Compound & Symmetry & System & Method & Remark & Result & measured \\
\hline
Cd3S2Se & Immm & at 1.5 GPa & PBEsol & - & density of electronic states g(E) within roughly 0.2 eV on either side of the Fermi level 0.170 states/eV per atom & - \\
tetragonal PbGaAlSe$_4$ & P4/nbm, #125 & on the lattice of PbGaAlS4 & LDA & - & theoretical minimum direct band gap 1.365 eV & - \\
orthorhombic WIrO$_4$ & Cmmm, #65 & - & HSE06 & - & V/N 11 Å³/atom & - \\
rhombohedral Y$_2$B & R$\bar{3}$m, #166 & - & PBEsol & - & V/N 24 Å³/atom & - \\
rocksalt KF & - & - & PET-OMAD-S (machine-learned potential) & - & V/N 19 Å³/atom & volume = 19.11 Å³/atom (diffraction) \\
cubic Rb$_2$ZnF$_6$ & Fm$\bar{3}$m, #225 & on the lattice of Rb2HgF6 & PBEsol & doubtful: a missing or small moment may come from starting with too little spin, or none & density of electronic states g(E) within roughly 0.2 eV on either side of the Fermi level 1.180 states/eV per atom & - \\
tetragonal MoCu$_4$Al$_3$ & P4/mmm, #123 & on the lattice of MoRu4Al3 & r²SCAN & - & net magnetic moment μ 0.2 μB per atom & - \\
rhombohedral Mg$_2$Hg$_5$S$_7$ & R3m, #160 & - & HSE06 & - & V/N 25 Å³/atom & - \\